Calculated properties

[r2SCAN] GaB2N3 (No. 44): formation enthalpy = -0.90 eV/atom
[PET-MAD-S 1.6 (machine-learned potential)] w-boron nitride: formation enthalpy = -1.34 eV/atom [observed: formation enthalpy = -262 kJ/mol, or -1.36 eV/atom (w-BN (wurtzitic), 298 K, derived from measured w-BN to h-BN transformation enthalpy, differential scanning calorimetry)]
[PBE+D2] SnSi2O6 (No. 5) (remark: doubtful: it includes the strain energy of another functional's geometry): formation enthalpy = -2.28 eV/atom
[PBEsol] cubic dicalcium silicide (remark: doubtful: it includes the strain energy of another functional's geometry): formation enthalpy = -0.45 eV/atom [observed: Ca2Si (Pnma): formation enthalpy = -168 kJ/mol (powder, 298 K, Knudsen effusion mass spectrometry and microbalance)]
[MACE-MPA-0+D3(BJ) (machine-learned potential)] Te2S (No. 5) (remark: doubtful: this method may have relaxed the cell to another structure than the given one): formation enthalpy = 0.02 eV/atom
[PET-OMat-S+D3(BJ) (machine-learned potential)] SnSSe (Cm), sheet, 1 layer: formation enthalpy = -0.37 eV/atom
[PBE] NbSSe (No. 186) (remark: doubtful: it includes the strain energy of another functional's geometry): formation enthalpy = -0.95 eV/atom
[PBEsol] W2CSi (No. 187): formation enthalpy = -0.06 eV/atom
[PET-OMAD-S (machine-learned potential)] ZnCdAl4Se8 (No. 5): formation enthalpy = -0.78 eV/atom
[RPBE] A-type Y2O3 (P-3m1): formation enthalpy = -3.42 eV/atom [observed: Y2O3 (C): formation enthalpy = -1905.3 kJ/mol (298 K)]
[PBEsol] ordered Sn0.5Si0.5O2 (No. 7): formation enthalpy = -2.13 eV/atom
[SevenNet-l3i5+D3(BJ) (machine-learned potential)] SbAsP2 (No. 1): formation enthalpy = 0.03 eV/atom